Computed values

Within PBE, AuAgZn2 (#225) is found to have an average volume per atom of 16 Å³ per atom. Measurements on AuAgZn2 (Fm-3m) find a volume of 15.60 Å³/atom (diffraction).

LaScO3 (lanthanum scandate) (#140) was studied in vdW-DF, where its computed smallest direct gap equals 3.405 eV. Measurements on LaScO3 (Pnma) find a band gap of 6.0 eV (onset of optical conductivity).